First-principles data

* ordered Ge0.125Si0.875 (R3m, rhombohedral), Si-site Ga (site 6 of 7), 1 in 28: GGA-PBE lattice parameter a 3.891 Å, unit-cell parameter c 38.26 Å, average of the 4 shortest interatomic distances from the doping site 2.403 Å, change in average atomic volume 0.519 %
* baddeleyite-type TiO2 (P21/c, monoclinic): GGA-PBEsol minimum atomic pair distance r_min 1.866 Å
* (001)-oriented NiPd surface (C2/m, monoclinic), 4.3 Å film: EAM (force field) E_surf 1.79 J m⁻²
* Cr2CN (P-3m1, trigonal): GGA-PBE lattice parameter a 3.337 Å, unit-cell parameter c 8.084 Å, ρ_calc 5.539 g/cc, average distance from each atom to its closest neighbor 1.928 Å, minimum atomic pair distance r_min 1.927 Å
* Zn2CdO3 (P3m1, trigonal), neutral O vacancy (site 4 of 6), 36-atom cell, from the pure elements: GGA-PBE defect formation energy 3.18 eV
* GaInAsSb (P3m1, trigonal): GGA-PBE D(E) averaged from about 0.2 eV below to about 0.2 eV above E_F 0.119 states/eV per atom
* FePCl (Pmn21): GGA-PBE bulk elastic modulus 83 GPa
* NbP (I41md, tetragonal): LAK calculated band gap 0.00 eV; vs measured: band gap 0 eV (non-centrosymmetric tetragonal, metallic, no gap)
* Mn2P2As3Cl3 (P31m, trigonal), freestanding sheet, 1 layer: GGA-PBEsol (remark: doubtful: it includes the strain energy of another functional's geometry) enthalpy of formation -0.20 eV per atom
* Al5GaPSb3As2 (Pm, monoclinic): GGA-PBE volume per atom 26.2 Å^3/atom
* (100)-oriented Nb2C surface (Pnma, orthorhombic), 5.4 Å film: GGA-PBEsol workfunction 3.46 eV
* Mn2NiO3 (P-3m1), (10-10) surface, 8.0 Å film: GGA-PBEsol (remark: doubtful) D(E) averaged from about 0.2 eV below to about 0.2 eV above E_F 0.434 states/eV per atom, spin polarisation near the Fermi level 29.17 %
* ThPd (Pnma), (001) surface, 14.5 Å film: GGA-PBEsol D(E) averaged from about 0.2 eV below to about 0.2 eV above E_F 0.976 states/eV per atom
* SnSi3GeC5 (C2221, orthorhombic): MACE-MPA-0 (machine-learned potential) isotropic aggregate V_P 8.378 km/s, transverse acoustic velocity v_T in polycrystalline form 4.883 km/s, Debye temperature from elastic constants 705.5 K
* AgAu7 (Fm-3m), neutral Ag vacancy, 32-atom cell: r²SCAN+D3(BJ) D(E) averaged from about 0.4 eV below to about 0.4 eV above E_F 0.267 states/eV per atom
* ordered Sc0.8In0.2N (I4/m, tetragonal): PET-OMAD-S (machine-learned potential) c44 143.4 GPa
* Ga6InAs2Sb5 (R3m, rhombohedral), neutral As self-interstitial, 42-atom cell, from the pure elements: r²SCAN+D3(BJ)-ATM (remark: doubtful: it includes the strain energy of another functional's geometry) defect formation energy 2.12 eV
* wolframite-type MnMoO4 (P2/c), V substituting for Mo, 1 in 4: GGA-PBEsol lattice parameter a 4.554 Å, cell length b 5.575 Å, unit-cell parameter c 4.875 Å, average of the 6 shortest interatomic distances from the doping site 1.919 Å, change in average atomic volume -4.027 %
* Hf2Zr3TaN6 (P3m1): LAK D(E) averaged from about 0.4 eV below to about 0.4 eV above E_F 0.271 states/eV per atom
* wurtzite AlAs (P63mc), Ge substituting for Al, 1 in 18: r2SCAN meta-GGA (remark: doubtful) substitution energy E_sub 2.03 eV
* CuPd2Li (Fm-3m, cubic), Pd-site In, 1 in 16: GGA-PBE D(E) averaged from about 0.4 eV below to about 0.4 eV above E_F 0.350 states/eV per atom
* Ni4CoSi10 (Immm, orthorhombic): r²SCAN+rVV10 (remark: doubtful: the average over energy may be far from the value at the Fermi level itself, and can even change the other way) D(E) averaged from about 0.4 eV below to about 0.4 eV above E_F 0.183 states/eV per atom
* Sn2TiHfPb4O12 (I4mm, tetragonal): MACE-MPA-0 (machine-learned potential) (remark: doubtful: the cell and its end members may not have kept one structure) excess enthalpy over a mechanical mixture of P4mm Pb2TiSnO6 and P4mm Pb2HfSnO6 1.076 meV per atom
* In3P2As (P3m1), (11-20) surface, 6.3 Å film: r2SCAN meta-GGA E_surf 0.70 J m⁻²